DFT results

Crystal, Symmetry, Method, Remark, Result, observed
PrPd3Sb2, C2/m, DFT (r2SCAN), -, atomic volume 21 Å3/atom, -
monoclinic RaMn2O(AsO4)2, C2, r2SCAN+U, the magnetic order is undecided, total magnetic moment per atom 0.6 μB per atom, -
(14-50)-oriented rhombohedral In6Sn surface, R-3, DFT (r2SCAN), -, specific surface energy 0.4 J/m², -
Y4N3, R-3m, DFT (r2SCAN), -, "λ⟨ω²⟩ (r2SCAN, with any SOC correction) 284 meV²; logarithmic moment ω_log of the Eliashberg spectral function at the r2SCAN level, after any spin-orbit correction 30.6 meV", -
ZrSiO4, I41/amd, r2SCAN+rVV10, -, heat of formation -3.5 eV atom⁻¹, "formation enthalpy = -2033.4 kJ/mol, or -3.5125 eV/atom (zircon, 298 K)"
Ca2Pd2Ge, C2/c, DFT (r2SCAN), -, G 28 GPa; Young's modulus 73 GPa, -
(11-20)-oriented trigonal MnFe2Co3 surface, P-3m1, DFT (r2SCAN), -, specific surface energy 2.7 J/m², -
tetragonal ScHf4TaGe4, P4/m, "Meep, on r2SCAN", -, photomask dense-line image contrast 94.5 %; mask's best-focus shift between two pitches 5.3 nm, -
tetragonal Hf3Te2, I4/mmm, r2SCAN+D4, -, theoretical density 10.43 g/cm³; energy relative to competing phases -35 meV/atom; density of states at the Fermi level 0.37 per eV per atom, -
triclinic ZnNi9O10, P-1, "r2SCAN+U, with HSE06's ε∞", -, ε_s 12, -
tetragonal Ga2GeTe, I-42d, strained cells' stresses (r2SCAN+rVV10), -, AMSET input longitudinal modulus 101 GPa, -
tetragonal Pd2InSn2, P4/mbm, DFT (r2SCAN), -, heat of formation -0.2 eV atom⁻¹, -
(1 0 0)-oriented orthorhombic CdTiO3 surface, Pnma, DFT (r2SCAN), -, ionization potential (IP) 6.6 eV, -
α-ZnP2O6, C2/c, r2SCANh, without LO-TO splitting, top zone-centre optical mode 1278 cm⁻¹, -
monoclinic As3Se4, C2/m, r2SCAN+rVV10, -, theoretical density 5.54 g/cm³; energy relative to competing phases 123 meV/atom; cohesive energy (E_coh) 2.86 eV atom⁻¹; density of states at the Fermi level 0.23 per eV per atom, -
orthorhombic Y2CuSe, Cmcm, DFT (r2SCAN), -, atomic volume 23 Å3/atom, -
Li2PtO2, Immm, HSE06+D3, -, calculated minimum direct energy gap 3.79 eV; theoretical density 8.10 g/cm³; energy relative to competing phases 31 meV/atom, -
tetragonal LiBa2In7, P-4m2, r2SCAN with the coupling to phonons, -, Sommerfeld constant from r2SCAN with any spin-orbit coupling correction included 12.31 mJ/(mol K²), -
trigonal PtTe2, P-3m1, r2SCAN+D4, -, G 33 GPa; Young's modulus 83 GPa, -
BaIn3Sn2, P-3m1, "Meep, on r2SCAN+rVV10", -, 193 nm extinction ratio as a wire-grid polarizer 3.6 dB; wire-grid transmittance T at λ = 193 nm 27 %, -
tetragonal La8Ge5Te, I-4, DFT (r2SCAN), -, spectral width of the hyperbolic region 0.00 eV; chroma 2; L* colour parameter 71; a* 1; b* component in CIE L*a*b* color space -2; plasma energy (minimum over polarisation directions) 1.41 eV, -
orthorhombic ScNiGe, Pnma, DFT (r2SCAN), -, K_0 133 GPa, -
orthorhombic NbIBr3, Immm, TASK, -, calculated smallest vertical gap minus fundamental gap at the TASK level 0.03 eV, -
tetragonal UNi2Si2, I4/mmm, DFT (r2SCAN), -, atomic volume 15 Å3/atom, volume = 15.01 Å³/atom (diffraction)